Task: estimate the PBEsol result for K2TaVO6 [Fm-3m].
Answer: formation energy -2.5 eV per atom

Task: estimate the LAK result for In3NP2 [P3m1] (remark: doubtful: it includes the strain energy of another functional's geometry).
Answer: formation energy -0.2 eV per atom

Task: estimate the PET-OMat-S (machine-learned potential) result for ZrAg3B2 [P6/mmm].
Answer: formation energy 0.6 eV per atom

Task: estimate the r2SCAN result for WS2 [P-3m1] (remark: doubtful: it includes the strain energy of another functional's geometry).
Answer: formation energy -0.6 eV per atom
Experimentally, WS2 (P63/mmc) has a formation enthalpy of -259.4 kJ/mol, or -0.8962 eV/atom (thermochemical tables).

Q: What does PBE+U give for Na2SnCr3O8 [P6_3mc]?
A: The formation energy is -2.1 eV per atom.

Task: estimate the MACE-MPA-0 (machine-learned potential) result for FeSi [Fm-3m] (remark: not the ground state).
Answer: formation energy 0.2 eV per atom
Experiment gives FeSi (P213) a formation enthalpy of -78.5 kJ/mol, or -0.407 eV/atom (298 K).

Q: What does PBEsol give for SnSi3O8 [P3m1]?
A: The formation energy is -2.4 eV per atom.

Task: estimate the PBE result for Tb2FeSi2 [C2/m].
Answer: formation energy -0.7 eV per atom

Q: What does LDA give for BaSrHfZrO6 [Pmmm] (remark: doubtful: it includes the strain energy of another functional's geometry)?
A: The formation energy is -3.7 eV per atom.

Task: estimate the PW91 result for Mg3S2Se [P3m1].
Answer: formation energy -1.4 eV per atom

Q: What does LDA give for Nb2O5 [P2/m] (remark: doubtful: it includes the strain energy of another functional's geometry)?
A: The formation energy is -3.0 eV per atom.
In the lab, it shows a formation enthalpy of -1899.5 kJ/mol (α, 298 K).

Q: What does r2SCAN give for SiGe [P3m1] (remark: doubtful: it includes the strain energy of another functional's geometry)?
A: The formation energy is 0.0 eV per atom.

Task: estimate the SevenNet-l3i5+D3(BJ) (machine-learned potential) result for ScInAlN3 [Imm2].
Answer: formation energy -1.0 eV per atom

Q: What does PBEsol give for Sr3O2Se [P-3m1]?
A: The formation energy is -2.4 eV per atom.

Q: What does PBEsol+D3(BJ) give for MgB2F8 [P-3m1] (remark: doubtful: it includes the strain energy of another functional's geometry)?
A: The formation energy is -3.1 eV per atom.

Q: What does LDA give for Ge2Ga2S5 [P-3m1]?
A: The formation energy is -0.5 eV per atom.

Q: What does PET-OMAD-S (machine-learned potential) give for In4Ga2AsSb5 [P3m1]?
A: The formation energy is -0.1 eV per atom.

Task: estimate the LDA result for In2Ga3As3Sb2 [R3m].
Answer: formation energy -0.1 eV per atom

Task: estimate the PBE result for Rb2WF4Cl2 [P4/mmm].
Answer: formation energy -1.8 eV per atom

Task: estimate the PBEsol result for Ce3ZrO8 [C2/c].
Answer: formation energy -3.5 eV per atom

Q: What does SCAN give for CsPbBr3 [Amm2] (remark: doubtful: it includes the strain energy of another functional's geometry)?
A: The formation energy is -1.6 eV per atom.

Task: estimate the PET-MAD-S 1.6 (machine-learned potential) result for SbNbAs2F2 [P-6m2] (remark: doubtful: it includes the strain energy of another functional's geometry).
Answer: formation energy -0.8 eV per atom

Q: What does LDA give for Sr2HfNbO6 [P4/mmm]?
A: The formation energy is -3.7 eV per atom.

Task: estimate the rev-vdW-DF2 result for As2STe2 [Cm].
Answer: formation energy 0.0 eV per atom